Computed values

Br2CsISn (P4/mmm), +1% uniaxial strain along [110] by B3LYP -> theoretical band gap 1.5 eV; vs observed: unstrained Br2CsISn (phase not stated): optical gap 1.65 eV (Tauc plot)
Hf3O8Si (Immm), -2.25% biaxial strain in the (100) plane, other dimensions held by HSE06@PBE -> theoretical band gap 4.7 eV
Al2InSb3 (P3m1), at 3 GPa by GW (G0W0 from LDA) -> theoretical band gap 1.1 eV
AlAsGa2P2 (P3m1) by DFT-PBE -> theoretical band gap 1.2 eV
In4O4SSe (P-6m2), +1% biaxial strain in the (0001) plane by AM05 -> theoretical band gap 0.0 eV
rock-salt zirconium nitride, -0.75% uniaxial strain along [001] by DFT (LDA) -> theoretical band gap 0.0 eV; vs observed: unstrained ZrN (NaCl type, Fm-3m): band gap 0 eV (a metal, no gap)
rock-salt rubidium hydride, -0.75% biaxial strain in the (001) plane by DFT-PBE -> theoretical band gap 2.9 eV; vs observed: unstrained RbH (Fm-3m): optical gap 4.91 eV (at an unstated temperature, by optical transmission)
cubic perovskite cesium lead bromide, +3% biaxial strain in the (111) plane by GW (G0W0 from PBE) -> theoretical band gap 2.4 eV
Pb7Bi4Se13 (C2/m), +1% uniaxial strain along [100] by r2SCAN+rVV10 -> theoretical band gap 0.7 eV; vs observed: unstrained Pb7Bi4Se13 (monoclinic, C2/m): band gap 0.29 eV
Nb2WMoS8 (Cm), -2.4% biaxial strain in the (100) plane by GFN1-xTB (tight binding) -> theoretical band gap 0.0 eV
KLaHf2O6 (Fm-3m), at 3 GPa by r2SCAN+D3(BJ) -> theoretical band gap 3.3 eV
t-hafnia, +1.6% uniaxial strain along [100], other dimensions held by GW (G0W0 from PBE) -> theoretical band gap 6.1 eV; vs observed: unstrained HfO2 (monoclinic, P21/c): band gap 5.8 eV